{"compound": "1T'-molybdenum ditelluride", "method": "r²SCAN+D3(BJ)", "volume [Å³/atom]": 25.7, "experiment": "MoTe2 (P63/mmc): volume 24.96 Å³/atom (diffraction)"}
{"compound": "monoclinic Pt₃NiSi₄", "space_group": "Pm", "system": "ε_biax = +1.2% in the (001) plane", "method": "MACE-MPA-0 (machine-learned potential)", "volume [Å³/atom]": 14.7}
{"compound": "SrAl2HfO6", "space_group": "P4/mmm", "method": "DFT (PBEsol)", "volume [Å³/atom]": 10.0}
{"compound": "orthorhombic cesium copper trichloride", "space_group": "C222₁", "system": "ε_biax = -0.5% in the (001) plane", "method": "SevenNet-0 (machine-learned potential)", "volume [Å³/atom]": 28.7, "experiment": "unstrained CsCuCl3 (P6122): volume 26.94 Å³/atom (diffraction)"}